Calculated properties

Li2Ba2CeS5 [#12] | r²SCAN shifted to the HSE06 gap | principal refractive index at 589 nm (17° from a) 2.30 | index of refraction along b at a wavelength of 589 nm 2.46 | 589 nm refractive index for polarization 45° off the c-axis 2.54
Li7N2Br [#65] | r2SCAN | effective hole mass parallel to a 1.3 m_0 | effective mass of holes in the b direction 1.6 m_0 | hole effective mass along [001] 4.3 m_0
K2CrWN4 [P1] | r2SCAN | hole effective mass at 13° from the b axis 0.64 m_0 | hole effective mass at 22° from [101] 2.0 m_0 | hole effective mass at 7° from [10−1] 2.1 m_0
SrCa2GaN [P4/mmm] | r²SCAN+rVV10 | magnetic moment per atom 0.00 Bohr magnetons per atom
AgPd3Cl8 [#12] | HSE06 | max abs(m) in Ag atomic spheres 0.40 Bohr magnetons | max abs(m) in Cl atomic spheres 0.11 Bohr magnetons
Cu2Ag3Zn4 [#12] | r2SCAN | real part of the dielectric constant at a wavelength of 633 nm -16 | imaginary part of the relative permittivity at 633 nm 5.5
paraelectric lead bismuth niobate | r2SCAN | average volume per atom 13.5 Å³ per atom [observed: volume 13.78 Å³/atom (diffraction)]
VFe14Ga [#65] | r2SCAN | elastic stiffness C44 48.9 GPa | elastic stiffness C55 114 GPa | elastic stiffness C66 109 GPa